Calculated properties

- NaLaIn2I6 (space group R3), -1.5% [0001] uniaxial strain: HSE mean transverse strain 0.410 %
- 3C-Ag, (110)-plane biaxial strain: +0.75%: MS-B86bl volume 17.3 Å³ per atom; vs measured: unstrained Ag (Fm-3m): volume 16.87 Å³/atom (diffraction)
- Ti6CrSb2 (space group Amm2): r²SCAN (remark: doubtful: the average over energy may be far from the value at the Fermi level itself, and can even change the other way) density of states within about 0.2 eV of the Fermi level 1.004 states/eV per atom
- Pt2NiAgCo8 (space group P2/m), +2% uniaxial strain along [010], other dimensions held: r²SCAN magnetic moment 1.42 μB per atom
- TiMoTaC3 (space group P3m1), at 4 GPa: r²SCAN lattice constant a 3.092 Å, lattice constant c 7.561 Å, density 9.569 g/cm³, mean distance to the nearest neighbour 2.178 Å, shortest distance from Ti to its first shell of neighbours 2.154 Å, longest distance from Ti to its first shell of neighbours 2.192 Å
- hexagonal La2O2S (space group P-3m1), -1% uniaxial strain along [1-100]: GGA-PBEsol energy relative to the unstrained cell 0.782 meV/atom, uniaxial stress, positive in tension -1.240 GPa
- Hf2TiCrN4 (space group Cmmm): SOGGA11 density of states within about 0.4 eV of the Fermi level 0.570 states/eV per atom, spin polarisation near the Fermi level -0.15 %, largest spin moment on one atom 1.796 μB
- In4NSb3 (space group P3m1): GGA-PBEsol (remark: doubtful: the cell is unstable against strain in DFT) elastic constant C11 48.64 GPa, elastic constant C12 49.22 GPa, elastic constant C13 35.21 GPa, elastic constant C33 94.76 GPa, elastic constant C44 15.56 GPa
- Hf2C (space group P-3m1), lattice fixed to that of Ta2C: HSE elastic Debye temperature 383.2 K
- Rh3IrAl4 (space group P4/mmm): PET-MAD-S 1.6 (machine-learned potential) volume 13.3 Å³ per atom
- Ge3InO (space group Cmcm): MACE-MPA-0 (machine-learned potential) volume 19.6 Å³ per atom
- Ta4CrMn3 (space group P4/mmm): PET-OMat-S (machine-learned potential) formation energy -0.23 eV per atom
- CeIrSn3 (space group I4mm): MS1 calculated band gap 0.00 eV
- Ti2N2O (space group P-3m1): LDA (remark: doubtful: the gap is so narrow that the bands may be inverted) electron effective mass 0.69 electron masses
- BaSn5 (space group P6/mmm): rev-vdW-DF2 calculated band gap 0.00 eV; vs measured: band gap 0 eV (a metal, no gap)
- ordered Ba0.5Sr0.5AgAuSnSe4 (space group P2), (001)-plane biaxial strain: -1%: HSE calculated band gap 1.31 eV
- Co4PdNi (space group Cm): MACE-MPA-0 (machine-learned potential) (remark: without LO-TO splitting) highest zone-center phonon 245 cm⁻¹
- FrCrTe2 (space group R-3m): GGA-PBEsol shear modulus (Hill average) 21.27 GPa, Young's modulus (Hill average) 53.43 GPa, elastic constant C11 67.23 GPa, elastic constant C12 18.61 GPa, elastic constant C13 22.61 GPa, elastic constant C33 66.42 GPa
- Ta3SBr7 (space group Cm), -1.5% uniaxial strain along [010]: r²SCAN+D3(BJ) lattice constant a 12.33 Å, lattice constant b 6.981 Å, lattice constant c 8.795 Å, density 6.889 g/cm³, mean distance to the nearest neighbour 2.549 Å, shortest distance from Ta to its first shell of neighbours 2.390 Å
- KSnSb (space group P6_3mc): LDA volume 33.8 Å³ per atom; vs measured: volume 35.89 Å³/atom (diffraction)
- V5MoFe4 (space group P4/mmm): r²SCAN (remark: doubtful) magnetic moment 0.29 μB per atom
- Zn2In2GaGe (space group P1), +0.8% biaxial strain in the (001) plane: PET-MAD-S 1.6 (machine-learned potential) (remark: doubtful) energy relative to the unstrained cell 0.581 meV/atom, mean in-plane stress, positive in tension 0.593 GPa
- AgCu2Al (space group Pm), +1.2% [010] uniaxial strain: r²SCAN (remark: doubtful) energy relative to the unstrained cell 0.374 meV/atom
- KLiMnO2 (space group C2/m), FM: r²SCAN largest spin moment on one atom 4.361 μB
- La2NOCl (space group P3m1): r²SCAN lowest optical phonon at the zone centre (negative if imaginary) 107.1 cm⁻¹
- ZrSn2S6 (space group P-3m1): SG4 electron effective mass 0.62 electron masses
- Cr3Ge (space group Fm-3m), (111)-plane biaxial strain: +0.5%: PET-OMat-S (machine-learned potential) volume 12.9 Å³ per atom
- Cu4SnO5 (space group I4/m): SOGGA formation energy -0.69 eV per atom
- Pt5Mn (space group P4/mmm): r²SCAN (remark: not the ground state) elastic constant C13 191.9 GPa, elastic constant C33 312.8 GPa, elastic constant C44 74.43 GPa, largest spin moment on one atom 4.073 μB, Poisson's ratio (Hill average) 0.360, longitudinal speed of sound in a polycrystal 4.187 km/s
- Pd4Cu3Ga (space group I4/mmm): PET-MAD-S 1.6 (machine-learned potential) formation energy -0.33 eV per atom
- Cd6S2SeTe3 (space group Cm), -2% biaxial strain in the (001) plane: GGA-PBEsol (remark: doubtful: the gap is so narrow that the bands may be inverted) electron effective mass 0.05 electron masses
- IrRe3 (space group Pm-3m): r²SCAN formation energy -0.11 eV per atom